DFT results

K2Mo3ReO12 (space group R-3m)
functional: DFT (PBEsol)
square-wire resistivity ρ (w = 8 nm, T = 300 K): 28.2 μΩ·cm

GaPHI (space group P3m1)
functional: hybrid DFT (HSE06)
calculated smallest direct gap: 1.36 eV
calculated band gap in the presence of spin-orbit coupling: 1.00 eV

Sc2NbMo2C4H (space group R-3m)
functional: DFT (PBEsol)
average volume per atom: 10.9 Å3/atom

Ge15Si3Se28S8 (space group C2)
functional: HSEsol
calculated smallest direct gap: 2.86 eV
calculated band gap in the presence of spin-orbit coupling: 2.59 eV
crystallographic density Dx: 4.32 g/cm^3
E_hull (compound itself excluded from the hull): 22 meV per atom

ScTa2S6 (space group C2/m)
functional: a learned potential, on a structure that the potential relaxed and DFT didn't
equilibrium volume V0 from ML force field relaxation only (no DFT relaxation): 20.27 Å3/atom
ΔEf with both energy and relaxation from an ML potential instead of DFT: -1.370 eV atom⁻¹
ΔE_MLIP vs. competing phases (MLIP-relaxed, not DFT-relaxed): 45 meV per atom

Na5Mn2AlF12 (space group P-1), (1-11) face
functional: r2SCAN+U
E_surf: 0.53 J m⁻²

corundum-type Mg4Ta2O9 (space group P-3c1)
functional: DFT (r2SCAN)
degree of cancellation of the positive thermal expansivity contribution by negative-γ phonon modes at T = 300 K (r2SCAN meta-GGA): 0.00 %
mean linear thermal expansion coefficient at 300 K within the full quasi-harmonic approximation (r2SCAN): 8.3 ppm/°C

Mn2PdO6 (space group Pnnm)
functional: r2SCAN+U
calculated band gap Eg: 0.54 eV

SrBi2Se4 (space group R-3m)
functional: r2SCAN+rVV10
crystallographic density Dx: 6.60 g/cm^3
E_hull (compound itself excluded from the hull): 37 meV per atom
energy of cohesion: 3.51 eV atom⁻¹

Li7Cu3AlGe4 (space group P-43m), (221) face
functional: r2SCAN+rVV10
E_surf: 1.08 J m⁻²

AgBe3AlO5 (space group R3m)
functional: DFT (r2SCAN)
heat of formation: -2.64 eV atom⁻¹

BeTe (space group F-43m)
functional: evGW0
calculated band gap Eg: 3.34 eV
lab value: band gap 2.8 eV (indirect)

VB (space group I41/amd), (001) surface
functional: DFT (r2SCAN)
vacuum work function: 3.85 eV

c-BN
functional: DFT (r2SCAN)
remark: without LO-TO splitting
highest-frequency Γ mode without LO–TO splitting: 1044 1/cm
lab value: highest zone-centre phonon 1054 cm⁻¹

GeSbTe (space group P3m1), temperature: 900, bands: hse06, carriers: electrons, doping: 19
functional: perturbation theory (r2SCAN)
electronic contribution to the dielectric constant as entered in AMSET: 42.2

GeNb2O5S (space group Cc)
functional: r2SCANh
net magnetization: 0.00 μB/atom

Y5Ge6 (space group Cmmm)
functional: DFT (r2SCAN)
spectral width of the hyperbolic region: 0.00 eV
chroma C*: 3
CIE L*: 73
color coordinate a*: 2
b* value: -2
lowest plasma energy Ep over electric-field directions: 1.93 eV

Hf2Ni2Sn (space group P42/mnm)
functional: DFT (r2SCAN)
net magnetization: 0.00 μB/atom

CsTi6Ge6Te6 (space group Fmmm)
functional: DFT (r2SCAN)
r2SCAN resistivity of a square wire of width 8 nm at 300 K: 25.2 μΩ·cm

CuAu2TaTe4 (space group P-42c), (100) face
functional: DFT (r2SCAN)
E_surf: 0.34 J m⁻²

CsSn3As3 (space group Pnma), temperature: 900, bands: hse06, carriers: electrons, doping: 19
functional: perturbation theory (r2SCAN)
electronic contribution to the dielectric constant as entered in AMSET: 10.1

Ca5Si2N6 (space group C2/m)
functional: DFT (PBEsol)
compression modulus: 102 GPa

Tl2AlGe4BO12 (space group I-4)
functional: DFT (r2SCAN)
crystallographic density Dx: 5.14 g/cm^3
energy of cohesion: 5.12 eV atom⁻¹

HfSn2O4 (space group P42/mbc)
functional: DFT (r2SCAN)
crystallographic density Dx: 6.61 g/cm^3
E_hull (compound itself excluded from the hull): 74 meV per atom
energy of cohesion: 5.81 eV atom⁻¹

zircon-type YAsO4
functional: DFT (r2SCAN)
average volume per atom: 13.1 Å3/atom
lab value: volume 12.40 Å³/atom (diffraction)

CaLu2O4 (space group Fd-3m)
functional: r2SCAN0
net magnetization: 0.00 μB/atom

Ba3PdSi5 (space group P-62m)
functional: r2SCAN+rVV10
average volume per atom: 25.2 Å3/atom

Rb2Ni2Se3O12 (space group P213), temperature: 300
functional: Boltzmann equation in PET-OMat, on a structure that the potential relaxed and DFT didn't
coherence fraction κC/κL at 300 K (MLIP, BTE): 55.13 %
four-phonon scattering rate normalized to the total rate for heat-carrying phonons at 300 K (BTE with MLP force constants): 11.3 %
phonon mean free path at 50% cumulative lattice thermal conductivity at 300 K (BTE, machine-learning potential): 16.8 nm
aa component of the lattice thermal conductivity tensor at 300 K (phonon Boltzmann equation, ML interatomic potential): 0.81 W m-1 K-1
bb component of the lattice thermal conductivity tensor at 300 K (BTE with MLIP force constants): 0.81 W m-1 K-1
κL along c at 300 K (MLIP-BTE): 0.81 W m-1 K-1

RbAgCdTe2 (space group Pnma), (201) face
functional: r2SCAN+rVV10
remark: may be polar
E_surf: 0.44 J m⁻²

Sr6Bi3O (space group Cmc21)
functional: r2SCAN+rVV10
compression modulus: 27 GPa

BaZn3S4 (space group I-42m)
functional: DFT (r2SCAN)
net magnetization: 0.00 μB/atom

Ba3Tm4O9 (space group R32)
functional: hybrid DFT (HSE06)
remark: without LO-TO splitting
highest-frequency Γ mode without LO–TO splitting: 688 1/cm